Computed values

At the DD-RSH-CAM level, the selenium vacancy in monoclinic arsenic selenide [No. 14] (Wyckoff position 4e at (0.13, 0.62, 0.6)) (remark: further charges may be stable) shows a (+2/0) charge transition level above the VBM of 0.47 eV, a (+2/0) charge transition level below the CBM of 1.77 eV, a (0/-2) charge transition level above the VBM of 1.91 eV and a (0/-2) charge transition level below the CBM of 0.34 eV.
At the r²SCAN level, a dilute Ir dopant in Sc5Ge3 [No. 193] (remark: it replaces Ge; with a chemical potential of -2.45 eV for the replaced atom) shows a solution energy relative to the elemental solute of -2.00 eV.
According to r²SCAN, Fe3Co (001) [No. 63] (Fe3Co-terminated, with Fe3Co beneath) has a shift of the outer Fe atoms toward the vacuum, relative to the slab midplane of 0.01 Å and a shift of the outer Co atoms toward the vacuum, relative to the slab midplane of -0.07 Å.
At the r²SCAN level, cubic perovskite YRh3B (100) (Rh2B-terminated, with YRh beneath) shows a WF of 5.3 eV.
According to r2SCAN+rVV10 with HSE06 band edges, the molybdenum vacancy in WMoSe4 [No. 35] (remark: further charges may be stable) has a (0/-1) charge transition level above the VBM of 0.50 eV, a (0/-1) charge transition level below the CBM of 1.00 eV, a (-1/-2) charge transition level above the VBM of 0.94 eV, a (-1/-2) charge transition level below the CBM of 0.56 eV, a (-2/-3) charge transition level above the VBM of 1.37 eV and a (-2/-3) charge transition level below the CBM of 0.13 eV.
According to r²SCAN, hexagonal yttria [No. 164] has a cell volume per atom of 14 Å³/atom. When Y2O3 (Ia-3) is measured, the volume is 14.81 Å³/atom (diffraction).
At the r2SCAN+U level, Zn2MnTa2O8 (110) [No. 15] (terminated by Zn (out of ZnO), with O, O (out of ZnO) and Mn beneath) shows a calculated energy gap at the surface of 2.54 eV.
At the r2SCAN with HSE06 band edges level, the lithium interstitial in yttrium pentaphosphate [No. 15] (under the most favorable growth conditions for the defect) (remark: further charges may be stable) shows a formation energy E_f of the defect with charge +1 for a Fermi level at the top of the valence band of -2.84 eV.
According to r²SCAN, the (10-11) surface of SnTaS2 [P63/mmc] (ending in half a plane of Sn over S) has a surface energy σ of 1.1 J m-2.
According to r²SCAN, Ag2MnGeS4 (110) [No. 82] (terminated by a half-occupied layer of AgMn, with S beneath, from the bulk band edges) has a conduction band minimum below the vacuum level of 4.8 eV.
According to r2SCAN with HSE06 band edges, indium on the silver site in AgIn(SO4)2 [No. 12] (under the most favorable growth conditions for the defect) (remark: further charges may be stable) has an E_form (E_F at midgap) of 3.20 eV.
At the r²SCAN level, a random substitutional alloy of BaSrNb5O9 [No. 123] shows a cell volume per atom of 13 Å³/atom.
At the HSE06 level, Ba3Al2As4 (101) [No. 62] (terminated by 2 Ba, with BaAs beneath, from the bulk band edges) shows a conduction band minimum below the vacuum level of 1.3 eV.
At the DD-RSH-CAM level, Si on Al's site in chalcopyrite CuAlSe2 [I-42d] (remark: further charges may be stable) shows a (+1/-1) charge transition level above the VBM of 2.34 eV and a (+1/-1) charge transition level below the CBM of 0.70 eV.
According to r2SCAN+rVV10, ottemannite tin sesquisulfide (101) [No. 62] (Sn-terminated, with a half-occupied layer of S and 2 S beneath) has a shift of the outer Sn atoms toward the vacuum, relative to the slab midplane of -0.14 Å.
At the r2SCAN+rVV10 level, BaIn2As2 (001) [No. 10] (In-terminated, with As beneath, from the bulk band edges) shows a conduction band minimum below the vacuum level of 3.0 eV.
According to r2SCAN with HSE06 band edges, an oxygen interstitial in Zn3BeO4 [No. 31] (under the most favorable growth conditions for the defect) (remark: further charges may be stable) has a formation energy E_f of the defect with charge +1 for a Fermi level at the top of the valence band of 2.05 eV, a formation energy E_f of the defect with charge 0 for a Fermi level at the top of the valence band of 2.99 eV, a formation energy E_f of the defect with charge -1 for a Fermi level at the top of the valence band of 6.12 eV and a formation energy E_f of the defect with charge -2 for a Fermi level at the top of the valence band of 9.20 eV.
At the HSE06 level, a zirconium–carbon defect pair (Zr_Al–C_N) in wurtzite aluminum nitride (remark: C_N–Zr_Al(+4) may not be converged) shows a (+4/+3) charge transition level above the VBM of 0.01 eV and a (+4/+3) charge transition level below the CBM of 5.58 eV.
According to r2SCAN with HSE06 band edges, the nitrogen vacancy in β-silicon nitride (Wyckoff 2c, x = 1/3, y = 2/3, z = 0.25, under growth conditions that most favour this defect) (remark: further charges may be stable) has an E_form (E_F at midgap) of 3.55 eV.
At the HSE06 level, Li5La5Si4N12 (101) [No. 117] (terminated by LaN2 (out of LiLaSiN2), with LiN beneath, from the bulk band edges) shows a valence band maximum below the vacuum level of 4.1 eV.
According to r2SCAN with HSE06 band edges, the phosphorus vacancy in RhPSe [No. 198] (under the most favorable growth conditions for the defect) (remark: further charges may be stable) has an E_form (E_F at midgap) of 2.33 eV.
According to HSE06, a chlorine substitutional on selenium in RuPSe [No. 14] has a (+1/0) charge transition level above the VBM of 0.31 eV, a (+1/0) charge transition level below the CBM of 0.51 eV, a (0/-1) charge transition level above the VBM of 0.60 eV and a (0/-1) charge transition level below the CBM of 0.22 eV.
According to DD-RSH-CAM, sulfur on the indium site in BiInS3 [No. 11] has a (+1/0) charge transition level above the VBM of 1.03 eV, a (+1/0) charge transition level below the CBM of 1.05 eV, a (0/-1) charge transition level above the VBM of 1.14 eV and a (0/-1) charge transition level below the CBM of 0.94 eV.
According to r2SCAN with HSE06 band edges, F on O's site in Y2Mo3O12 [Pba2] (site 4c at 0.18 0.37 0.64, in the growth that favours it most) has an E_form (E_F at midgap) of 0.45 eV.